Simulation summary

TiRu6Al5 in Cmmm, (010) surface, 12.7 Å film / HSE06 / theoretical bandgap 0.00 eV
Ba5Ca in P-62m, (10-10) surface, 6.4 Å film / HSE06 / theoretical bandgap 0.00 eV
B₄TiZr in P6/mmm, Nb at the Ti position (Nb(Ti)), 11.1% Nb / r2SCAN+D3(BJ)-ATM / electronic density of states near the Fermi level (within about 0.4 eV) 0.139 states/eV per atom
AuNbTi in P4/nmm, (100) surface plane, 8.3 Å film / HSE06 (remark: doubtful: it includes the strain energy of another functional's geometry) / specific surface energy 2.10 J/m2
BBi₂Pd₆ in Fm-3m, (111) surface plane, 4.8 Å film / r2SCAN / ⟨dNN⟩ 2.287 angstrom / slab thickness between the outermost nuclei 2.652 angstrom / smallest interatomic separation 2.091 angstrom
Cu₃PSe₄ in I-42m, As at the P position (As(P)), 1 in 4 / HISS / theoretical widest band gap in the vicinity of the Fermi level 1.398 eV / theoretical E_gap (HOMO-LUMO) 1.398 eV; vs experimental value: undoped Cu3PSe4 (Pmn21): band gap = 1.35 eV (optical band gap)
K₃NaNb₄O₁₂ in Im-3m / TASK / theoretical bandgap 2.42 eV
Hf₂Ir₃Mg in P4/mmm, (110) surface plane, 6.7 Å film / HSE06 (remark: doubtful: it includes the strain energy of another functional's geometry) / specific surface energy 2.02 J/m2
Hg₂In₃Li₃S₇Se in P1 / HSE06 / crystallographic density Dx 4.627 g/cm^3 / ⟨dNN⟩ 2.471 angstrom / unit-cell parameter a 5.795 angstrom / lattice parameter b 5.816 angstrom / cell length c 11.39 angstrom / average distance d_avg from Se to the 4 nearest atoms 2.563 angstrom
K₂Se₄SrZn₂ in C2/m / HSE03 / theoretical bandgap 2.35 eV
YbZn₁₁ in I4₁/amd, neutral Yb antisite on the Zn site (Yb(Zn)) (site 2 of 3), 24-atom cell, Yb-rich / PBEsol / defect formation enthalpy ΔHf 1.65 eV
Al₂AsGaSb₂ in Cm / r2SCAN / electron effective mass m* 0.20 m_e
B2 InRh, Si at the In position (Si(In)), 12.5% Si / SCAN+rVV10 / electronic density of states near the Fermi level (within about 0.4 eV) 0.554 states/eV per atom
CaInMg in Pnma / PBEsol / V/N 26.8 Å³ per atom
RhBi4 in P4/nbm, (110) surface, 19.9 Å film / HSE06 (remark: doubtful: it includes the strain energy of another functional's geometry) / specific surface energy 0.46 J/m2
BiSeO3Cl in P212121, neutral F interstitial, 24-atom cell / DD-r2SCANH / theoretical widest band gap in the vicinity of the Fermi level 3.684 eV / net spin magnetic moment per cell 1 μ_B / maximum site-projected spin moment 0.253 μ_B